Calculated properties

Measurements on CuGaO2 (R-3m) find a highest zone-centre phonon of 729 cm⁻¹ (rhombohedral delafossite, Raman spectroscopy).
Q: What does HSE06 give for 3R-copper gallium oxide?
A: The highest vibration at Γ, without the longitudinal shift, in HSE06 is 729 cm⁻¹, the strength of the strongest infrared line in HSE06 is 1386 km/mol per formula unit, the strength per volume of all the infrared lines in HSE06 is 47.57 km/mol per Å³, the share of the strongest infrared line in the strength of all, in HSE06 is 66 % and the frequency of the strongest infrared line in HSE06 is 379 cm⁻¹.

Q: What does r2SCAN+rVV10 give for Hg2CuBSe4 in I-42m?
A: The net moment is 0.00 μB/atom.

Q: What does r2SCAN, from the Fermi surface give for PdAg2S in Cmcm?
A: The mean plasma frequency is 2.15 eV.

Q: What does r2SCAN give for the (011) surface of Cu2ZnGeTe2S2 in P1?
A: The surface energy is 0.46 J/m2.